Within r2SCAN+rVV10, CdZnTeSe (R3m, No. 160) is found to have a cell volume per atom of 28.2 Å3/atom.
Within r2SCAN+U, Cu2NiSiO5 (P1, No. 1) is found to have a cell volume per atom of 11.1 Å3/atom.
La4MgMo2O12 (C2/m, No. 12) was studied in r2SCAN, where its cell volume per atom equals 14.6 Å3/atom.
Within HSE06, BaZnO2 (barium zincate) (P3_121, No. 152) is found to have a cell volume per atom of 16.8 Å3/atom. When it is measured, the volume is 17.00 Å³/atom (diffraction).
Within r2SCAN, AgCuCdSiSe4 (I-4, No. 82) is found to have a cell volume per atom of 23.9 Å3/atom.
Hf3ZrC4 (Pm-3m, No. 221) was studied in PBEsol, where its cell volume per atom equals 12.3 Å3/atom.
Within HSE06, CuGa2AsS2 (I-4m2, No. 119) is found to have a cell volume per atom of 20.3 Å3/atom.
SrLa2Co (R3m, No. 160) was studied in r2SCAN, where its cell volume per atom equals 36.8 Å3/atom.
Within HSE06, MgZn2Se3 (Cc, No. 9) is found to have a cell volume per atom of 24.2 Å3/atom.
Cr3GaC2 (P6_3/mmc, No. 194) was studied in PBEsol, where its cell volume per atom equals 10.0 Å3/atom.
Within r2SCAN, Th5C4 (R-3m, No. 166) is found to have a cell volume per atom of 21.5 Å3/atom.
Within r2SCAN, Mn2VO5 (Pnma, No. 62) is found to have a cell volume per atom of 12.1 Å3/atom.